{"formula": "OsIrGeAs3", "sg": "Pm", "xc": "HSE", "calculated bandgap energy [eV]": 0.43}
{"formula": "TlNi3ScHf3Te8", "sg": "Pm", "xc": "HSE", "phonon thermal conductivity in the direction of highest conductivity at 300 K from HSE06 Boltzmann transport calculations [W m-1 K-1]": 1.90}
{"formula": "Ti3MoC4", "sg": "P63/mmc", "xc": "r²SCAN", "bulk elastic modulus [GPa]": 290}
{"formula": "ZnMnS2", "sg": "P-4m2", "xc": "r2SCAN+rVV10", "volume per atom [Å3/atom]": 20.2}
{"formula": "zircon-type lutetium orthovanadate", "xc": "Meep, on r2SCAN+U with the gap of HSE06", "wire-grid polarizer extinction ratio at 193 nm [dB]": 22.1, "wire-grid transmission for the passed polarisation at 193 nm [%]": 34}
{"formula": "Nb3V3O8", "sg": "P21", "xc": "r2SCAN+U", "bulk elastic modulus [GPa]": 169}
{"formula": "CuB4As3S2", "sg": "I-4m2", "case": "temperature: 300", "xc": "Boltzmann equation in r2SCAN", "average κL at 300 K (BTE, r2SCAN) [W m-1 K-1]": 25.66, "κ_lat along the lowest-conductivity axis (T = 300 K, r²SCAN) [W m-1 K-1]": 11.64, "lattice thermal conductivity anisotropy κ_max/κ_min at 300 K (r2SCAN)": 2.8, "r2SCAN average phonon linewidth-to-frequency ratio at 300 K [%]": 0.8, "coherence fraction κC/(κP + κC) at 300 K from r2SCAN BTE calculations [%]": 0.78}
{"formula": "HgAl2Te4", "sg": "I-4", "case": "carriers: both", "xc": "HSE", "smallest principal electron effective mass (HSE06) [m₀]": 0.22, "HSE06 electron effective mass along the heaviest direction [m₀]": 0.37, "m*_DOS,e (HSE06) [m₀]": 0.46, "assured electron DOS mass mde calculated with the HSE06 hybrid functional [m₀]": 0.23, "electron complexity factor (HSE06)": 2.4, "assured n-type complexity factor calculated with the HSE06 hybrid functional": 1}
{"formula": "MgCrP2O7", "sg": "P-1", "case": "temperature: 600", "xc": "Boltzmann equation in the hybrid HSE06", "remark": "without scattering by spins", "κl,avg (HSE06, T = 600 K) [W m-1 K-1]": 2.7, "lattice thermal conductivity along the least conductive direction at 600 K (BTE, HSE06) [W m-1 K-1]": 1.72, "ratio of maximum to minimum directional lattice thermal conductivity at 600 K from the Boltzmann transport equation with HSE06": 1.95}
{"formula": "YbCuZn2", "sg": "Cmcm", "xc": "r²SCAN", "mass density [g/cc]": 8.87, "energy above the lowest-energy combination of other phases [meV/atom]": 14, "energy of cohesion [eV/atom]": 2.52, "Fermi-level density of states [per eV per atom]": 0.71}
{"formula": "Hf5TiN5", "sg": "C2/m", "xc": "r2SCAN with the coupling to phonons", "r2SCAN Sommerfeld coefficient [mJ/(mol K²)]": 13.10}
{"formula": "SrNd2B15H2", "sg": "I4/mmm", "xc": "r2SCAN, from the optical spectrum", "plasma frequency of the conduction electrons [eV]": 3.78}
{"formula": "FeTi2NbO8", "sg": "Amm2", "xc": "r2SCAN+U", "ΔEf [eV/atom]": -2.87}
{"formula": "epsilon1-Cu3Ge", "sg": "Pmmn", "case": "spin-orbit: if heavy", "xc": "r²SCAN", "electrical resistivity of a square nanowire 8 nm wide at 300 K (r2SCAN, with any SOC correction) [μΩ cm]": 15.2}
{"formula": "LaPt3Se4", "sg": "Pm-3n", "xc": "r²SCAN", "ΔEf [eV/atom]": -0.91}
{"formula": "La7Te8", "sg": "Cmcm", "xc": "r2SCAN+rVV10", "calculated bandgap energy [eV]": 0.00}
{"formula": "vanadium dioxide", "sg": "Pbcn", "case": "(102) facet", "xc": "r²SCAN", "surface energy γ [J/m2]": 0.97}
{"formula": "Li2BaGa2O2N2", "sg": "P42/m", "case": "temperature: 300", "xc": "HSE", "HSE06 κph(300 K) along the crystallographic c axis from the Peierls–Boltzmann equation [W m-1 K-1]": 8.96}
{"formula": "RbSc2F7", "sg": "Cmmm", "xc": "r²SCAN", "volume per atom [Å3/atom]": 14.3}
{"formula": "LiSrO", "sg": "P4/nmm", "xc": "r2SCAN, from the Fermi surface", "mean plasma frequency [eV]": 2.97}
{"formula": "K11In(PO4)4", "sg": "P1", "xc": "HSE", "calculated bandgap energy [eV]": 4.62}
{"formula": "Pd3SnO8", "sg": "P21/c", "xc": "r²SCAN", "energy above the lowest-energy combination of other phases [meV/atom]": 21}
{"formula": "PaMnC2", "sg": "P4/nmm", "xc": "r2SCAN, at 300 K with vibrations", "vibrationally corrected r²SCAN volume at 300 K [Å3/atom]": 11.95}
{"formula": "YSb3Te7Se2", "sg": "C2221", "xc": "r²SCAN", "volume per atom [Å3/atom]": 34.7}
{"formula": "LiGa7N7H", "sg": "P3m1", "xc": "HSE", "volume per atom [Å3/atom]": 11.4}
{"formula": "Ca2InN", "sg": "Cmcm", "xc": "GGA-PBEsol", "volume per atom [Å3/atom]": 21.3, "measured": "volume 22.16 Å³/atom (diffraction)"}
{"formula": "tetragonal scheelite bismuth vanadate", "sg": "I41/a", "xc": "r2SCAN+rVV10", "net spin moment [Bohr magnetons per atom]": 0.00}
{"formula": "AuCu3-type ScGa3", "xc": "r²SCAN", "shear modulus G [GPa]": 42, "E [GPa]": 108}
{"formula": "Ti5Pt3", "sg": "P63/mcm", "xc": "r²SCAN", "bulk elastic modulus [GPa]": 175}
{"formula": "Ti2AsS", "sg": "P-6m2", "xc": "r²SCAN", "shear modulus G [GPa]": 86, "E [GPa]": 212}
{"formula": "LiZr3Co3SnBi2", "sg": "P3m1", "case": "(10-14) facet, non-spin-polarized", "xc": "r2SCAN+rVV10", "remark": "may be polar", "surface energy γ [J/m2]": 1.82}
{"formula": "ScSiTe3", "sg": "R-3", "case": "(0001) facet", "xc": "r²SCAN", "surface energy γ [J/m2]": 0.03}